Computed values

[r2SCAN meta-GGA] Co4N [Pm-3m], +1% uniaxial strain along [111]: electronic density of states near the Fermi level (within about 0.2 eV) = 0.897 states/eV per atom, degree of spin polarisation around E_F = -77.73 %, largest on-site spin moment = 2.102 Bohr magnetons, strain energy per atom = -0.231 meV/atom, axial stress under uniaxial loading (tensile positive) = 0.765 GPa; vs observed: Co4N (Pm-3m): ordered moment = 1.75 μB (film, for Co, 17 K, polarised neutron reflectivity at 0.5 T)
[PET-OMat-S (machine-learned potential)] rhombohedral MgPb2Ge2S5 [R3m] (remark: without LO-TO splitting): highest phonon wavenumber at q = 0 (without LO–TO splitting) = 293 cm⁻¹
[HSE03] hexagonal TiAs [P63/mmc], at 5 GPa: mean atomic volume = 16 Å³ per atom
[HSE06 hybrid DFT] Ge5Si3 [Amm2]: mean atomic volume = 22 Å³ per atom